First-principles data

Calculations on WNbC₂ [Pmm2, No. 25] (with the lattice vectors of WMoC₂) with DFT-r2SCAN yield a lowest zone-center optical phonon frequency (negative if imaginary) of 185.7 cm⁻¹.
With DFT-HSE06, we obtain for RbTlCuAuI₄ [C2, No. 5] a minimum first-shell coordination distance d_min of Cu of 2.462 Å and a longest Cu–X distance (X = first-shell neighbor) of 2.832 Å.
Calculations on Mg₃PCl₃ [Pm, No. 6] with DFT-r2SCAN (remark: without LO-TO splitting) yield a highest-frequency Γ mode without LO–TO splitting of 439 cm⁻¹.
Calculations on Mg3Y2Mn [P4/mmm] with DFT-PBEsol yield a ΔHf of 0.12 eV/atom.
With DFT-PBEsol, we obtain for Cs3Cl2I [P-3m1] a ΔHf of -1.90 eV/atom.
Calculations on monoclinic Y2O3 [C2/m] (+0.75% uniaxial strain along [100]) with DFT-PBEsol (remark: without LO-TO splitting) yield a highest-frequency Γ mode without LO–TO splitting of 601 cm⁻¹. Experimentally, unstrained Y2O3 (Ia-3) has a highest zone-centre phonon of 592 cm⁻¹ (powder, Raman).
With WC, we obtain for Hf₃Ag₂AuZn₆ [Immm, No. 71] (remark: doubtful: it includes the strain energy of another functional's geometry) a ΔHf of -0.13 eV/atom.
With PET-OMat-S (machine-learned potential), we obtain for YPt₃B₂ [P6/mmm, No. 191] an elastic constant C44 of 59.26 GPa, a Poisson's ratio (Voigt–Reuss–Hill average) of 0.321, a polycrystalline longitudinal elastic wave velocity vl of 4.813 km s⁻¹, a vt (polycrystal) of 2.472 km s⁻¹ and a Debye temperature ΘD from the average sound velocity of 340.2 K.
Calculations on Rh₅Cu [P4/mmm, No. 123] (under 12 GPa) with DFT-PBEsol yield a density of states within about 0.2 eV of the Fermi energy of 1.205 states/eV per atom.
With DFT-PBEsol, we obtain for Cs₂Al₂P₂S [C2/m, No. 12] (biaxially strained by -1% in the (001) plane) a strain energy per atom of 1.380 meV atom⁻¹ and a ⟨σ∥⟩ (tension positive) of -0.829 GPa.
Calculations on AsNS₂F₆ [C2/m, No. 12] (under 1 GPa) with r2SCAN+rVV10 yield a calculated lowest direct band-gap energy E_dir of 2.538 eV.
Calculations on Rb₂LiGaF₆ [Fm3̄m, No. 225] with DFT-PBEsol yield a lowest zone-center optical phonon frequency (negative if imaginary) of 104.3 cm⁻¹, a mean high-frequency relative permittivity of 2.304, a polarization-averaged long-wavelength refractive index of 1.518 and an extraordinary minus ordinary refractive index of 0.000.